Simulation summary

LaCuSi in P63/mmc was studied in PBE, where its near-Fermi-level density of states (DOS, window half-width ≈ 0.4 eV) equals 0.587 states/eV per atom.

A vanadium atom occupying a chromium lattice site in CrB4 in Immm (25% V doping) was studied in rSCAN, where its near-Fermi-level density of states (DOS, window half-width ≈ 0.4 eV) equals 0.180 states/eV per atom.

Within PBEsol, a two-dimensional structure of In5GaSe6 (remark: doubtful) is found to have an ionisation energy of 5.98 eV.

Within PBEsol+D3, K8SeS3 in Pm-3m is found to have a conduction-band effective mass of 0.34 mₑ.

Within PBE+D3(BJ), beta-InSe is found to have an average volume per atom of 29.5 Å^3/atom.

Within r2SCAN+rVV10, TaVW2O11 in R3m (remark: doubtful) is found to have a harmonic average of the effective mass of holes over crystal directions of 2.591 mₑ.

Al2Ga2MgZnO8 in Imm2 was studied in MACE-MPA-0 (machine-learned potential), where its E_f equals -2.53 eV atom⁻¹.

Within PBEsol, the (010) surface of Pb6S5Se in C2/m (6.3 Å film) is found to have a calculated energy band gap of 0.00 eV.

orthorhombic tridymite (SiO2) in C2221 was studied in BKS (force field), where its average volume per atom equals 14.8 Å^3/atom. As measured, it has a volume of 15.08 Å³/atom (diffraction).

The (11-20) surface plane of SbPbAsO6 in P312 (thickness t = 7.8 Å) was studied in HSE06@PBE, where its calculated energy band gap equals 4.18 eV.

The (100) surface of HfO2 in P42/nmc (19.7 Å film) was studied in PBEsol (remark: doubtful: it includes the strain energy of another functional's geometry), where its surface energy equals 1.34 J m-2.

Within r2SCAN, a tellurium atom occupying a sulfur lattice site (TeS) in NbPbS2 in P63/mmc (1/16 substitution) is found to have a cell parameter a of 3.394 Å, a lattice parameter c of 18.04 Å, a ⟨d⟩ from the doped site to its 3 NNs of 2.747 Å and a per-atom volume change ΔV/V_0 of 2.025 %.